When Ta2O5 (phase not stated) is measured, the band gap is 4.0 eV (approximate). With WC, we obtain for B-Ta$_{2}$O$_{5}$ (space group C2/c) a calculated band gap of 3.06 eV. Calculations on iridium cobalt nickel silicide (IrCo$_{2}$NiSi$_{8}$) (space group P4/mmm) (at a pressure of 4 GPa) with DFT (LDA) yield a calculated band gap of 0.00 eV. As measured, unstrained SnCsBrI2 (phase not stated) has an optical gap of 1.37 eV (Tauc plot). Calculations on SnCsBrI$_{2}$ perovskite (space group P4/mmm) (+1.5% biaxial strain parallel to (001)) with DFT-PBE yield a calculated band gap of 0.43 eV. Calculations on ordered Sn$_{0.1}$Si$_{0.9}$ (space group Imm2) with GFN1-xTB (tight binding) yield a calculated band gap of 0.15 eV. Calculations on TiWO5 (space group I4mm) with r2SCAN+rVV10 yield a calculated band gap of 1.08 eV. With DFT-r2SCAN, we obtain for Tl$_{2}$SbBi (space group P4/mmm) (ε_[001] = -1%, uniaxial) a calculated band gap of 0.00 eV. Calculations on LaOCl (space group P4/nmm) with TPSS yield a calculated band gap of 4.17 eV. In the lab, H2CdO2 (P-3m1) shows a band gap of 4.45 eV (nanostructure, 40 nm, optical absorption). With r2SCAN+D4, we obtain for H$_{2}$CdO$_{2}$ (space group P3m1) a calculated band gap of 1.72 eV.